trigonal ordered HfS₀.₄Se₁.₆ (#164), P3̄m1 configuration, 20% heteroatomic pairs; HSE06@PBE; calculated energy band gap: 1.0 eV [measured: HfS0.4Se1.6 (alloy, CdI2-type layered hexagonal, P-3m1): band gap 1.35 eV (300 K, optical absorption)]
cubic perovskite cesium zinc trifluoride; PBEsol; calculated energy band gap: 3.7 eV
monoclinic ordered TiS₁.₅Se₀.₅ (#8), cell parameters taken from Mo₂S₃Se; GFN1-xTB (tight binding) (remark: doubtful: it relaxed to a cell whose proportions differ from the given one's by over 8%); calculated energy band gap: 0.0 eV
rhombohedral AlGaO₃ (#161), +2% equibiaxial strain in (112̄0); GW (G₀W₀@PBE); calculated energy band gap: 5.8 eV [measured: AlGaO3 (alloy, R-3c): band gap 6.45 eV (film, XPS energy-loss onset)]
1T-PtS2 (P-3m1); HSE06@PBE; calculated energy band gap: 0.6 eV [measured: band gap 0.95 eV (layer-type structure)]
trigonal ordered Mg₀.₂₅Zn₀.₇₅Se (#156), cell parameters taken from MgZn₃S₄; HSE06; calculated energy band gap: 3.3 eV
tetragonal Pb₃ZrTi₂O₉ (#123); HSEsol; calculated energy band gap: 2.9 eV
Cu2NiSnSe4 (I-4), +1.5% biaxial strain in the (110) plane; PBEsol; calculated energy band gap: 0.0 eV [measured: unstrained Cu2NiSnSe4 (I-4): band gap 1.1 eV (powder, diffuse reflectance)]
layered perovskite distrontium ruthenate (#139), +1.6% equibiaxial strain in (001); vdW-DF-C09; calculated energy band gap: 0.0 eV
tetragonal Na₄BaN₂ (#141); PBE; calculated energy band gap: 0.0 eV
tetragonal ordered Sc₀.₅Ga₀.₅N (#123); HSEsol; calculated energy band gap: 0.6 eV
tetragonal CaAl₂ZrO₆ (#123), cell parameters taken from PbAl₂ZrO₆; PBE0@PBE; calculated energy band gap: 4.3 eV